Calculations on SiSTe in P2/m with r2SCAN+rVV10 yield a theoretical electronic band gap of 0.00 eV.
Calculations on Sc2In3Ga2N7 in #107 (at 2 GPa) with hybrid DFT (HSE06) yield a theoretical electronic band gap of 1.15 eV.
With r2SCANh, we obtain for In6AsP5 in #157 (+3% shear strain between [11-20] and [1-100]) a theoretical electronic band gap of 1.36 eV.
Calculations on Sr2Sc2O5 in P4/mmm with DD-RSH-CAM yield a theoretical electronic band gap of 4.81 eV.
Calculations on BaFePdP2 in F222 (on the lattice of BaFeNiP2) with DFT (r2SCAN) yield a theoretical electronic band gap of 0.00 eV.
Calculations on La2Pd4Pt2Al in #12 (+3.6% uniaxial strain along [001]) with DFT (r2SCAN) yield a theoretical electronic band gap of 0.00 eV.
Calculations on Mg4Zn3O7 in #166 with HSEsol yield a theoretical electronic band gap of 4.15 eV.
Calculations on ZrFeH in #51 with HISS yield a theoretical electronic band gap of 0.00 eV.
Calculations on YAg2Ga2 in #139 (at 10 GPa) with DFT (PBEsol) yield a theoretical electronic band gap of 0.00 eV.
Calculations on Ba6SnSiO2 in #123 with hybrid DFT (HSE06) yield a theoretical electronic band gap of 0.00 eV.
With hybrid DFT (HSE06), we obtain for CdPb2ZnO4 in #44 (remark: doubtful: it relaxed to a cell whose proportions differ from the given one's by over 8%) a theoretical electronic band gap of 2.73 eV.
In the lab, unstrained In4Te3 (Pnnm) shows a band gap of 0.46 eV. Calculations on In4Te3 in #58 (-1.5% biaxial strain in the (100) plane) with hybrid DFT (HSE06) yield a theoretical electronic band gap of 0.43 eV.
With hybrid DFT (HSE06), we obtain for Ca2ZnSb2 in #12 (+2% biaxial strain in the (010) plane, other dimensions held) a theoretical electronic band gap of 0.29 eV.
With hybrid DFT (HSE06), we obtain for ScPt3Ge in #99 a theoretical electronic band gap of 0.00 eV.
Calculations on HfZrMoTiO8 in #16 (+0.8% uniaxial strain along [010]) with PBEsol+DMFT yield a theoretical electronic band gap of 1.03 eV.
With DSH, we obtain for Si2SO3 in Cc (P1 order with 54% unlike pairs) a theoretical electronic band gap of 7.79 eV.
With DFT (r2SCAN), we obtain for SrFe2O4 in #74 a theoretical electronic band gap of 0.92 eV.
Calculations on As2Sb2Se3Te3 in P2/m with HSE06+D3(BJ) yield a theoretical electronic band gap of 0.41 eV.
Calculations on Cu2CdZrTe4 in #39 with DFT-LDA yield a theoretical electronic band gap of 0.00 eV.
With MS1, we obtain for Hf4GaSe8 in #216 (on the lattice of Hf4GaS8) a theoretical electronic band gap of 0.00 eV.
In experiments on Cu2SiS3 (Cc), the band gap is 2.56 eV (powder). Calculations on monoclinic Cu2SiS3 with AM05 yield a theoretical electronic band gap of 1.45 eV.
Calculations on In3BP3As in #38 with mBJ yield a theoretical electronic band gap of 0.38 eV.
With B1WC, we obtain for RbKMg2BiSb in Amm2 a theoretical electronic band gap of 1.41 eV.
Calculations on K2Li4SbAs in #25 (+1.5% biaxial strain in the (001) plane) with DFT (PBEsol) yield a theoretical electronic band gap of 0.76 eV.
Calculations on SnGe3C6 in #119 with DFT (r2SCAN) yield a theoretical electronic band gap of 0.00 eV.
With AM05, we obtain for W2CoNiSi2 in #166 a theoretical electronic band gap of 0.00 eV.
Calculations on Ga2Ge2Te7 in #12 with hybrid DFT (HSE06) yield a theoretical electronic band gap of 0.00 eV.
Measurements on Pb3Nb2O8 (phase not stated) find a band gap of 2.72 eV. Calculations on Pb3Nb2O8 in #166 with WC yield a theoretical electronic band gap of 2.90 eV.
Calculations on Cs2Hg2Br2I3Cl in Pm (-0.8% uniaxial strain along [001]) with hybrid DFT (HSE06) (remark: doubtful: it relaxed to a cell whose proportions differ from the given one's by over 8%) yield a theoretical electronic band gap of 3.39 eV.
Calculations on Sc2In2Se3Te3 in #6 (at 4 GPa) with DFT (PBEsol) yield a theoretical electronic band gap of 0.00 eV.
Calculations on ZnSnSe in R3m (on the lattice of HgSnSe) with MVS yield a theoretical electronic band gap of 0.28 eV.
Calculations on Cs3SO4F in #215 with DFT (PBEsol) yield a theoretical electronic band gap of 4.61 eV.